First-principles data

Within DFT-HSE06, orthorhombic Cu3TaTe2Se2 [Cmm2] is found to have a computed energy gap of 1.82 eV.
ZnGaSbTe [R3m] was studied in DFT-HSE06, where its computed energy gap equals 1.30 eV.
monoclinic MgAl(HPO4)(PO4)·2H2O [P21] was studied in DFT-HSE06, where its computed energy gap equals 7.20 eV.
Within DFT-HSE06, triclinic BiZrO4 [P-1] is found to have a computed energy gap of 2.10 eV.
Within DFT-HSE06, monoclinic KN3O4 [P21/c] is found to have a computed energy gap of 4.51 eV.
Within DFT-HSE06, triclinic CaBi6O4(PO4)4 [P-1] is found to have a computed energy gap of 4.94 eV.
Within DFT-HSE06, hexagonal Zr2Ge [P-62m] is found to have a computed energy gap of 0.00 eV.
hexagonal SiP [P63/mmc] was studied in DFT-HSE06, where its computed energy gap equals 0.92 eV. As measured, SiP (Cmc21) has a band gap of 1.71 eV.